Simulation summary

Q: What does GGA-PBEsol give for TaRu3Si2 (P4/mmm)?
A: The formation energy is -0.61 eV per atom.

Q: What does r2SCAN+D3(BJ) give for hexagonal Sb2Te (P-3m1)?
A: The atomic volume is 31.7 A^3/atom.

Task: estimate the r²SCAN result for cubic C1 Hf3 N3 Zr1 (No. 221) (+0.8% biaxial strain in the (110) plane) (remark: without LO-TO splitting).
Answer: maximum zone-center phonon frequency (no LO-TO splitting) 564 cm-1

Q: What does SevenNet-l3i5 (machine-learned potential) give for trigonal C2 Hf1 Sc3 Sn2 (No. 156)?
A: The elastic constant C44 is 54.11 GPa, the Poisson's ratio (Voigt–Reuss–Hill average) is 0.275, the polycrystalline longitudinal elastic wave velocity v_l is 5.010 km/s, the transverse sound velocity v_t of the polycrystalline aggregate is 2.792 km/s and the elastic Debye temperature θ_D is 351.2 K.

Task: estimate the RS-DDH result for Cs2Rb2BeP2 (R-3m).
Answer: theoretical E_gap 2.16 eV

Q: What does GGA-PBEsol give for hexagonal Lu1 Na1 O2 (No. 194) (at 6 GPa) (remark: without LO-TO splitting)?
A: The maximum zone-center phonon frequency (no LO-TO splitting) is 532 cm-1.

Task: estimate the DD-r2SCANH result for monoclinic Ca1 O1 S3 Sb2 (No. 8) (on the lattice of CaIn2S3O).
Answer: theoretical E_gap 1.58 eV

Q: What does r2SCAN+D3(BJ) give for α-WCl6 (remark: without LO-TO splitting)?
A: The maximum zone-center phonon frequency (no LO-TO splitting) is 410 cm-1.
Experiment gives it a highest zone-centre phonon of 409 cm⁻¹ (powder, 295 K, FT-Raman).

Task: estimate the GGA-PBEsol result for rhombohedral Cu5 Rh1 (No. 155).
Answer: formation energy 0.04 eV per atom

Task: estimate the PBEsol+DMFT result for tetragonal Au2 Nb1 V1 (No. 123) (+0.75% biaxial strain in the (110) plane).
Answer: theoretical E_gap 0.00 eV

Task: estimate the WC result for tetragonal Cs1 F5 Sn2 (No. 139).
Answer: formation energy -2.50 eV per atom

Q: What does r²SCAN give for triclinic F3 Ga1 K1 (No. 2)?
A: The atomic volume is 17.2 A^3/atom.